DFT results

Formula	Symmetry	System	Method	Result	lab value
In₃Y₄BN₈	P3m1	10 GPa	PBE0	calculated direct band gap 2.085 eV	-
wurtzite CdSe	-	+1.2% axial strain in the [11̄00] direction	optB88-vdW	calculated direct band gap 0.404 eV	unstrained CdSe (wurtzite, P63mc): band gap 1.73 eV (at Γ)
CsRb₃Pd₂H₈	P4̄	4 GPa	HSE06	calculated direct band gap 4.323 eV; reciprocal of the direction-averaged inverse hole effective mass 1.618 m₀	-
delafossite AgInO2	R-3m	-2% biaxial strain in the (11-20) plane	HSE06	calculated direct band gap 2.706 eV; strain energy per atom 10.44 meV per atom; ⟨σ∥⟩ (tension positive) -5.577 GPa	unstrained AgInO2 (3-layer polytype, R-3m): smallest direct gap 3.0 eV (powder, diffuse reflectance)
Rb₂SbSeCl₅	I4mm	applied [110]–[001] shear of +2.25%	TPSSh	calculated direct band gap 1.089 eV; strain energy per atom 0.226 meV per atom; stress in shear 0.110 GPa	-
GaAl2P3	Cc	-	HSE06	calculated direct band gap 2.651 eV; reciprocal of the direction-averaged inverse hole effective mass 0.306 m₀	-
SrAgTeBr	P4/nmm	-	r2SCAN0	calculated direct band gap 2.901 eV	-
Pb3SnSe4	C2/m	-	HSE06	calculated direct band gap 0.482 eV	-
Mg₃ZnTi₂Si₂O₁₂	P1	-	AM05	calculated direct band gap 3.615 eV	-
ZrAs2O6F2	P-3m1	+2.4% uniaxial strain along [0001]	GW (G₀W₀@HSE06)	calculated direct band gap 7.478 eV	-
Cd₅Mg₂STe₆	Cm	-	HSE06	calculated direct band gap 1.827 eV	-
Mg₄ZnCdSe₆	C2	-	r²SCAN	calculated direct band gap 1.097 eV	-
α-Ga2O3	R-3c	-	HSE06	calculated direct band gap 4.769 eV; reciprocal of the direction-averaged inverse hole effective mass 1.284 m₀	smallest direct gap 5.32 eV (corundum)
Aurivillius-phase BaBi₂Nb₂O₉	-	-	HSE06+D3(BJ)	calculated direct band gap 3.229 eV; 50th-percentile optical transition energy 7.618 eV	-
GeSiO₄	I4₁md	under biaxial strain of -1.5% in the (001) plane	QSGW	calculated direct band gap 7.447 eV	-
CS₁₄	R3̄m	under biaxial strain of -1.5% in the (0001) plane	HSE06+D3	calculated direct band gap 3.752 eV; reciprocal of the direction-averaged inverse hole effective mass 3.003 m₀; strain energy per atom 0.700 meV per atom; ⟨σ∥⟩ (tension positive) -0.212 GPa	-
PbSnO3	I4/mcm	-1.5% biaxial strain in the (001) plane	rMS-RPBEl	calculated direct band gap 2.407 eV	unstrained PbSnO3 (Fd-3m): band gap 2.8 eV (powder, UV-vis diffuse reflectance)
Cu₂ZnGeS₂Te₂	C2	under biaxial strain of +2.4% in the (001) plane	HSEsol+SOC	calculated direct band gap 0.875 eV	-